First-principles data

PBE+D3 predicts that pseudo-hollandite TlCr5Se8 (remark: D3 may have made this false) has a calculated band gap of 0.2 eV. HSE06 with spin-orbit coupling gives K2Hg3Sn2S8 in Aea2, No. 41 (geometry: r2SCAN-rVV10) a calculated least direct gap of 2.89 eV. r²SCAN+rVV10 predicts that Tl4Ta2S11 in P-1, No. 2 has a formation energy of -0.7 eV per atom. LAK predicts that defect chalcopyrite zinc thiogallate has a volume of 22 Å³ per atom. MS2 predicts that FeGe(OH)6 in P1, No. 1 has an isotropic shear modulus of 74.2 GPa, an isotropic Young's modulus of 180 GPa and an isotropic Poisson's ratio of 0.215. Experimentally, AuSe (C2/m) has a = 8.355, b = 3.663, c = 6.262 Å (X-ray diffraction, on the paper's own axes). optB86b-vdW gives gold monoselenide in C2/m, No. 12 a lattice constant a of 8.092 Å, a lattice constant b of 3.744 Å, a lattice constant c of 6.429 Å and a cell angle β of 107.63 degrees. In the lab, YPtSb (F-43m) shows a volume of 23.05 Å³/atom (diffraction). vdW-DF3-opt2 gives yttrium platinum antimonide in F-43m, No. 216 a volume of 24 Å³ per atom. In the lab, LiF (Fm-3m) shows an electronic permittivity of 1.92 (rock salt). r²SCAN predicts that griceite (lithium fluoride) (geometry optimized at the r²SCAN-D4 level) has an electronic permittivity of 2.00.